Computed values

compound & symmetry & theory & volume [Å³ per atom] & expt. \\
\hline
C1 N1 Nb1 Ti1 & P4/mmm & DFT (PBE) & 10 & - \\
S4 Te1 Zn5 & I-4m2 & Stillinger-Weber (force field) & 22 & - \\
Au2Ge2Te5 & P-3m1 & DFT (PBE) & 26 & - \\
Li4Fe4S4Te3Se & P3m1 & SevenNet-0 (machine-learned potential) & 21 & - \\
C1 Ge1 Si2 & P-4m2 & PET-OMAD-S (machine-learned potential) & 15 & - \\
Al2 Ba1 Nb2 O12 Sr3 & I4mm & DFT (r2SCAN) & 12 & - \\
Mg3 S4 Zn1 & Cmmm & DFT (PBEsol) & 17 & - \\
C3 Hf2 Ti1 & Immm & DFT (PBEsol) & 11 & - \\
hexagonal WSi2 & P6222 & DFT (PBEsol) & 13 & WSi2 (I4/mmm): volume = 13.48 Å³/atom (diffraction) \\
C1 N1 Nb2 & P4/mmm & DFT (PBEsol) & 11 & - \\
Ga3 In3 La1 Li1 & P-4m2 & PET-OMat-S (machine-learned potential) & 23 & - \\
Ag & Im-3m & DFT (PBEsol) & 17 & Ag (Fm-3m): volume = 16.87 Å³/atom (diffraction) \\
S5 Sb4 Se1 & Cm & PBEsol+D3 & 24 & - \\
Ba3 O12 Sn4 Sr1 & Pmm2 & SevenNet-l3i5 (machine-learned potential) & 14 & - \\
MnCoP & Pnma & DFT (PBEsol) & 11 & volume = 11.68 Å³/atom (diffraction) \\
In3P2As & P3m1 & PET-OMAD-S (machine-learned potential) & 26 & - \\